Br₂GaI [C2/m] by r²SCAN+D3(BJ) → electron band mass 0.57 mₑ
cubic NaTaO3 [Pm-3m] by HSE (remark: doubtful) → electron band mass 0.41 mₑ
ordered ZnS₀.₅Se₀.₅ [Cm], +1% uniaxial strain parallel to [100] by MS2 → electron band mass 0.16 mₑ
AsB₆P₅ [Cm], [001]–[010] shear strain: +1.12% by GGA-PBEsol → electron band mass 0.31 mₑ
Ge₂O₆SrZn [R-3] by PBEsol+D3 → electron band mass 0.36 mₑ
MgSTe₃Zn₃ [Amm2], -2% uniaxial strain parallel to [100] by GGA-PBEsol → electron band mass 0.10 mₑ
F₂GeH₂ [C2/m] by MS0 → electron band mass 0.95 mₑ
lanthanum scandate [P3m1] by GGA-PBEsol → electron band mass 1.01 mₑ
In2CS [I-42d] by TASK → electron band mass 0.13 mₑ
K5AgO2Se [P4/mmm] by AK13 → electron band mass 1.36 mₑ
CoAsO4 [Pnc2] by mBEEF → electron band mass 1.25 mₑ
cesium scandium iodide (Cs₂ScI₅) [P4/mmm] by HSE12s (remark: doubtful) → electron band mass 2.21 mₑ
ordered Cs₀.₇₅Rb₀.₂₅I [Im-3m] by DFT-LDA → electron band mass 0.36 mₑ
FI₃Si [Pnma], at a pressure of 4.5 GPa by HSE06+D3(BJ) (remark: doubtful) → electron band mass 0.63 mₑ
Cl₃Si [R-3] by r²SCAN+rVV10 → electron band mass 1.67 mₑ
potassium silver hydride (KAgH₃) [I4/mmm] by MS1 → electron band mass 0.23 mₑ
cuprite (cuprous oxide), [110]–[001] shear strain: +4.5% by GGA-PBEsol → electron band mass 1.02 mₑ; vs experiment: unstrained Cu2O (cuprite, Pn-3m): electron mass = 0.98 m_e (cyclotron resonance)
Fr4Mg2TeSe3 [Cm] by r²SCAN → electron band mass 0.23 mₑ
F₂O₆P₂Si [P-3] by GLLB-SC → electron band mass 0.61 mₑ
β-acetonitrile (C₂H₃N), at a pressure of 2 GPa by TASK → electron band mass 1.15 mₑ
Cl₂CuH₄O₂ [Pmna], at a pressure of 7.5 GPa by rev-vdW-DF2 (remark: doubtful: the gap is so narrow that the bands may be inverted) → electron band mass 1.29 mₑ
tantalum iridium phosphide (Ta₄Ir₅P₅) [I-4] by r²SCAN → electron band mass 0.37 mₑ
Ca₂Cl₂Te [P-3m1] by r²SCAN+D3(BJ) → electron band mass 0.54 mₑ
BaLiBi [P63/mmc], +1.8% shear strain between [0001] and [1-100] by GGA-PBEsol (remark: doubtful) → electron band mass 0.30 mₑ
AlAsIn₃P₃ [Cm], under biaxial strain of +2.4% in the (010) plane by GGA-PBEsol → electron band mass 0.06 mₑ
CaSnO3 [P4/mbm], on the lattice of CaZrO3 by r²SCAN → electron band mass 0.29 mₑ
chlorogermane [Cmc2₁], under biaxial strain of +1% in the (001) plane by r²SCAN+D3(BJ) → electron band mass 0.57 mₑ
Ga3Al2P4As [R3m] by r²SCAN → electron band mass 0.36 mₑ
C₁₀H₁₆N₂O₂ [P-1], at a pressure of 1 GPa by rVV10 → electron band mass 2.20 mₑ
Rb2CsNbO4 [I-42m] by AM05 → electron band mass 0.55 mₑ
indium scandium zinc oxide (InScZnO₄) [R3m], under biaxial strain of -1% in the (0001) plane by r²SCAN → electron band mass 0.29 mₑ
potassium iridium sulfide (KIrS₂) [P-3m1] by r²SCAN → electron band mass 0.45 mₑ